{"formula": "NiAs-type vanadium phosphide", "case": "starting model isostructural with NiAs", "xc": "r²SCAN", "remark": "doubtful", "mean Fermi velocity ⟨v_F⟩ [10⁵ m/s]": 2.414, "direction-averaged Drude plasma frequency [eV]": 3.189, "intraband plasma frequency ω_p (E ∥ c) [eV]": 3.568}
{"formula": "trigonal HgZn3S2Te2", "sg": "No. 156", "xc": "optB88-vdW", "calculated energy band gap [eV]": 0.00}
{"formula": "MgZnSe2", "sg": "R3m", "xc": "PBEsol", "orientationally averaged effective hole mass (harmonic average) [m_e]": 0.309, "Hill-averaged shear modulus G_H [GPa]": 19.78, "Hill Young's modulus E_H [GPa]": 53.02, "elastic constant C11 [GPa]": 87.49, "elastic constant C12 [GPa]": 40.94}
{"formula": "monoclinic TiPtSTe3", "sg": "No. 6", "xc": "r2SCAN+D3(BJ)", "a [Å]": 6.293, "length of lattice vector b [Å]": 3.773, "cell length c [Å]": 6.314, "D_calc [g/cc]": 7.306, "average nearest-neighbour interatomic distance [Å]": 2.544, "cell angle beta (conventional cell) [deg]": 94.30}
{"formula": "tetragonal V3TaRu2", "sg": "No. 123", "xc": "PBEsol", "lowest optical phonon frequency at Γ (imaginary shown as negative) [cm^-1]": 76.30, "basal-plane resistivity due to electron-phonon scattering at 300 K [μΩ-cm]": 52.45, "ρ_c (phonon-limited, 300 K) [μΩ-cm]": 65.81, "electron-phonon interaction constant lambda": 1.218, "average distance an electron travels between collisions at 300 K [nm]": 2.619}
{"formula": "alpha-boron", "sg": "No. 166", "case": "at 7.5 GPa", "observed": "B (phase not stated) at ambient pressure: bulk modulus 178 GPa (isothermal)", "xc": "PBEsol", "bulk modulus K [GPa]": 246}
{"formula": "monoclinic LaN2", "sg": "No. 15", "xc": "r²SCAN", "a [Å]": 6.728, "length of lattice vector b [Å]": 4.125, "cell length c [Å]": 6.514, "D_calc [g/cc]": 6.306, "average nearest-neighbour interatomic distance [Å]": 1.656, "cell angle beta (conventional cell) [deg]": 103.5}
{"formula": "cubic rubidium hexafluorotantalate (RbTaF6)", "sg": "No. 225", "xc": "SCAN", "V/N [Å³ per atom]": 25.7}
{"formula": "hexagonal Mg2CdBN3", "sg": "No. 194", "xc": "r²SCAN", "D_calc [g/cc]": 3.697, "average nearest-neighbour interatomic distance [Å]": 1.779, "a [Å]": 3.684, "cell length c [Å]": 16.35, "⟨d⟩ from the Cd site to its 3 NNs [Å]": 2.127}
{"formula": "CaCuTeF", "sg": "P4/nmm", "case": "+1.5% biaxial strain in the (001) plane", "xc": "r2SCANh", "calculated energy band gap [eV]": 2.80}
{"formula": "Zn2Hg2SeTe3", "sg": "P3m1", "xc": "PBEsol", "remark": "without LO-TO splitting", "highest optical phonon frequency at Γ [cm^-1]": 187}
{"formula": "Fe2AlGe", "sg": "Fm-3m", "xc": "HSE06", "calculated energy band gap [eV]": 0.00}
{"formula": "cubic Nb3Rh", "sg": "No. 223", "case": "under uniaxial strain of -1% in the [110] direction", "observed": "unstrained Nb3Rh (Pm-3n): volume 16.73 Å³/atom (diffraction)", "xc": "HSE06", "V/N [Å³ per atom]": 16.8}
{"formula": "tetragonal BaNa2La", "sg": "No. 123", "xc": "PBEsol", "V/N [Å³ per atom]": 39.8}
{"formula": "tetragonal BSi2Sb", "sg": "No. 122", "case": "lattice fixed to that of BSi2As", "xc": "PBEsol", "D(E) averaged from about 0.2 eV below to about 0.2 eV above E_F [states/eV per atom]": 0.100}
{"formula": "ErFe2Si2", "sg": "I4/mmm", "case": "-2% biaxial strain in the (001) plane", "xc": "r²SCAN", "remark": "doubtful: it relaxed to a cell whose proportions differ from the given one's by over 8%", "net magnetization [Bohr magnetons per atom]": 1.52}
{"formula": "cubic AgCs2AlF6", "sg": "No. 225", "xc": "PET-MAD-S 1.6 (machine-learned potential)", "formation enthalpy [eV per atom]": -3.08}
{"formula": "CoIr3Sb4Te4", "sg": "R3", "case": "-1.2% biaxial strain in the (0001) plane", "xc": "SCAN+rVV10", "V/N [Å³ per atom]": 20.8}
{"formula": "tetragonal Cd4SnSb", "sg": "No. 123", "case": "lattice fixed to that of Mg4SnSb", "xc": "vdW-DF2", "D(E) averaged from about 0.2 eV below to about 0.2 eV above E_F [states/eV per atom]": 0.439}
{"formula": "rhombohedral CaReF6", "sg": "No. 148", "case": "+1% isotropic strain within the (11-20) plane", "xc": "LDA", "calculated energy band gap [eV]": 1.05}
{"formula": "hexagonal Hf4C2AsTe", "sg": "No. 187", "xc": "r²SCAN", "D(E) averaged from about 0.2 eV below to about 0.2 eV above E_F [states/eV per atom]": 0.282}
{"formula": "orthorhombic La3ZnCd", "sg": "No. 63", "xc": "HSE06", "bulk modulus K [GPa]": 36}
{"formula": "PbSbO2F", "sg": "P21/m", "xc": "PBEsol", "remark": "doubtful", "cell length c [Å]": 7.265}
{"formula": "rhombohedral CuMoF6", "sg": "No. 148", "xc": "PBEsol", "lowest optical phonon frequency at Γ (imaginary shown as negative) [cm^-1]": 95.03}
{"formula": "orthorhombic SrCaIr2Fe2Sn4", "sg": "No. 21", "xc": "PBEsol", "remark": "not the ground state", "D(E) averaged from about 0.2 eV below to about 0.2 eV above E_F [states/eV per atom]": 1.095, "spin polarization near the Fermi level [%]": -47.05, "largest local spin magnetic moment μ_spin [μB]": 2.073}
{"formula": "orthorhombic YbAg2Si2", "sg": "No. 69", "xc": "PBEsol", "V/N [Å³ per atom]": 18.0}
{"formula": "monoclinic Y4Te3S4", "sg": "No. 12", "xc": "PBEsol", "remark": "doubtful", "orientationally averaged effective hole mass (harmonic average) [m_e]": 0.467}
{"formula": "ZrTa2Rh9", "sg": "P-3m1", "xc": "mBEEF", "D(E) averaged from about 0.4 eV below to about 0.4 eV above E_F [states/eV per atom]": 0.545, "E_mix (ref. TaRh3 and ZrRh3, both Pm-3m) [meV/atom]": -7.131}
{"formula": "Si7C", "sg": "Pmm2", "case": "-2.4% uniaxial strain along [010]", "xc": "GFN1-xTB (tight binding)", "E(ε) − E(0) [meV/atom]": 5.306, "longitudinal stress in uniaxial tension (+) or compression (−) [GPa]": -3.778}
{"formula": "tetragonal LiAgAl2S4", "sg": "No. 82", "xc": "PET-MAD-S 1.6 (machine-learned potential)", "bulk modulus K [GPa]": 54}
{"formula": "tetragonal BaSrCa2P2O", "sg": "No. 107", "case": "under uniaxial strain of -1% in the [001] direction", "xc": "PBEsol", "V/N [Å³ per atom]": 23.7}
{"formula": "monoclinic Ag3CuIn2", "sg": "No. 6", "case": "applied [001]–[010] shear of +1.5%", "xc": "PET-OMat-S (machine-learned potential)", "remark": "without LO-TO splitting", "highest optical phonon frequency at Γ [cm^-1]": 162}